Simulation summary

| Crystal | Symmetry | Case | Method | Remark | Result | expt. |
|---|---|---|---|---|---|---|
| tetragonal BaTeSe2 | P4mm | +2% biaxial strain parallel to (001), zero out-of-plane strain | r2SCAN | doubtful: the k-points may have missed a band edge, or a crossing of bands | mean density of states in a window of roughly ±0.2 eV centred on E_F 0.048 states/eV per atom | - |
| rhombohedral ZnMoF6 | R-3 | - | r2SCAN | - | largest atomic spin magnetic moment 1.285 μ_B | - |
| orthorhombic B2NP | Pmc21 | +3.6% biaxial strain parallel to (001), zero out-of-plane strain | PBEsol | - | ΔE vs. the undeformed cell 40.02 meV atom⁻¹; mean biaxial stress (tension positive) 19.37 GPa | - |
| cubic LiTaOsSi | F-43m | - | PET-OMat-S (machine-learned potential) | without LO-TO splitting | top zone-centre optical mode 447 1/cm | - |
| tetragonal AlPdAu6 | I4/mmm | - | LDA | - | calculated band gap 0.0 eV | - |
| rhombohedral Hg3ZnSe3Te | R3m | - | PET-OMAD-S (machine-learned potential) | - | elastic modulus C44 13.52 GPa; max. Γ phonon freq. (computed cell) 193.0 1/cm; polycrystalline Poisson's ratio ν (Hill average) 0.357; aggregate compressional wave velocity V_P 3.038 km/s; polycrystalline transverse sound velocity 1.434 km/s; elastic Debye temperature θ_D 157.4 K | - |
| rhombohedral AgSnP | R3m | - | SOGGA | - | formation energy from the elements 0.1 eV per atom | - |
| cubic Ca2HgPb | Fm-3m | - | HISS+SOC | doubtful: the gap is so narrow that the bands may be crossed or inverted | calculated smallest direct gap 0.235 eV | - |
| trigonal Pd3InCu2 | P-3m1 | - | PBEsol | - | calculated band gap 0.0 eV | - |
| tetragonal YLuO2H2 | P-4m2 | - | MACE-MPA-0 (machine-learned potential) | without LO-TO splitting | top zone-centre optical mode 1128 1/cm | - |
| Cd5SSe4 | R3m | - | SevenNet-l3i5+D3(BJ) (machine-learned potential) | - | compression modulus 51 GPa | - |
| monoclinic Sr2Ca2Mg2AsP3 | Cm | [001], [010] shear strain component = +1.5% | PBEsol | without LO-TO splitting | top zone-centre optical mode 346 1/cm | - |
| orthorhombic La2CdSi | Pmmm | - | r2SCAN | - | formation energy from the elements -0.5 eV per atom | - |
| monoclinic Cu2ZnSnS2Se2 | C2 | - | SevenNet-l3i5 (machine-learned potential) | - | lowest optical phonon frequency at Γ (imaginary shown as negative) 56.34 1/cm | - |
| orthorhombic ordered GeS1.5Te0.5 | Pmn21 | - | OFR2 | - | mean density of states in a window of roughly ±0.4 eV centred on E_F 0.233 states/eV per atom | - |
| rhombohedral NiPtCl6 | R-3 | - | r2SCAN | - | volume per atom 21 A^3/atom | - |
| tetragonal VGaRu2 | P4/mmm | - | LDA | - | mean density of states in a window of roughly ±0.2 eV centred on E_F 0.449 states/eV per atom; average electron speed at the Fermi level 3.629 10⁵ m/s | - |
| rhombohedral Na4ZnAs2 | R-3m | (0001) biaxial strain, ε = -2.4% | HSE06 | - | calculated smallest direct gap 1.332 eV; ΔE vs. the undeformed cell 5.593 meV atom⁻¹; mean biaxial stress (tension positive) -1.436 GPa | - |
| TiGeSi2O8 | Immm | +1.6% biaxial strain in the (001) plane, other dimensions held | r2SCAN | - | calculated smallest direct gap 2.101 eV | - |
| trigonal SrZrPt2Zn2 | P-3m1 | - | LDA | - | volume per atom 20 A^3/atom | - |
| cubic SiC2N4 | Pn-3m | at a pressure of 1 GPa | r2SCAN | - | volume per atom 21 A^3/atom | - |
| chalcopyrite copper indium diselenide | I-42d | uniaxial [110] strain of +0.8% | PET-MAD-S 1.6 (machine-learned potential) | - | volume per atom 25 A^3/atom | unstrained CuInSe2 (I-42d): volume = 24.26 Å³/atom (diffraction) |
| XA-type Fe2CoSi | - | (001) biaxial strain, ε = +0.75% | HSE06 | doubtful: the run may have ended in a false, metastable or unconverged electronic or spin state | lowest optical phonon frequency at Γ (imaginary shown as negative) -508.4 1/cm | - |
| orthorhombic CsKAuAs | Ama2 | - | r²SCAN+SOC | doubtful | hole effective mass m_h* harmonically averaged over directions 3.163 m_e | - |
| orthorhombic Ru2CuPtO8 | Immm | - | r2SCAN | - | volume per atom 10 A^3/atom | - |
| tetragonal ordered AuBr0.5I0.5 | P-421m | - | DSH | - | calculated band gap 3.1 eV | - |
| tetragonal HfMgAl2 | P4/mmm | - | r2SCAN | - | mean density of states in a window of roughly ±0.2 eV centred on E_F 0.272 states/eV per atom; average electron speed at the Fermi level 7.693 10⁵ m/s; orientationally averaged unscreened plasma frequency 5.329 eV; intraband plasma energy for polarisation parallel to the basal plane 5.171 eV; bare c-axis plasma frequency ω_p,c 5.632 eV; mean ρ_0 × λ over crystal directions 15.79 10⁻¹⁶ Ω m² | - |
| triclinic CaBO3 | P1 | - | r2SCAN | doubtful | conduction-band effective mass 3.45 m_e | - |
| orthorhombic SrYPt2Zn | F222 | - | r²SCAN+SOC | - | mean density of states in a window of roughly ±0.4 eV centred on E_F 0.491 states/eV per atom | - |
| rhombohedral PbZn3Se3Te | R3m | in the unit cell of CdZn3Se3Te | HSE12 | - | calculated band gap 1.7 eV | - |
| orthorhombic disilicon dinitride oxide | Cmc21 | (010) biaxial strain, ε = -3% | EV93 | - | calculated smallest direct gap 6.177 eV | - |
| hexagonal TaNiGe | P-6m2 | - | OFR2 | - | formation energy from the elements -0.3 eV per atom | - |